DFT results

formula, space group, case, theory, computed direct band gap [eV], measured
ordered Hf0.5Ti0.5O2, P21/m, (010) in-plane biaxial strain of +1.2%, SCAN, 3.872, -
SrCaSn2O6, I-42m, -, r2SCANh, 4.038, -
Bi2O3, R-3c, -, PBEsol, 2.501, "Bi2O3 (β, tetragonal, P-421c): band gap = 2.58 eV"
Ta2O5, C2/m, -, PBE, 2.856, "Ta2O5 (Amm2): band gap = 4.0 eV (powder, diffuse reflectance)"
NaCl-type MgTe, -, -, HSE06, 3.060, MgTe (F-43m): band gap = 3.6 eV
MgGeN2, R3m, -1.6% biaxial strain in the (0001) plane, PBE0@PBE, 2.343, "MgGeN2 (Pna21): band gap = 4.28 eV (film, optical transmittance)"
ordered Zr0.25Ti0.75O2, C222, -, HSE06, 3.731, -
ScGaAl2N4, P-42m, -, PBE0, 5.483, -
SnPbSSe, Pm, "ε_[010] = -0.75%, uniaxial", B3PW91, 1.819, -
LaCuS2, P21/c, -, MS2, 1.434, -
GaAl2P3, P3m1, -, GW (G₀W₀@PBE), 2.894, -
SrPbZrTiO6, P4mm, -, HSE06, 3.819, -
CaSrHf2O6, P4/mmm, at 2.5 GPa, HSE06@PBE, 5.920, -
alpha-quartz SiO2, P3221, -, PBE, 6.114, "SiO2 (P42/mnm): optical gap = 8.75 eV (single crystal, 290 K, optical absorption threshold)"
InN, F-43m, -, PBE0, 1.049, "band gap = 0.61 eV (zincblende, direct)"
K2SbNbO6, P4/mmm, -, LDA, 1.320, -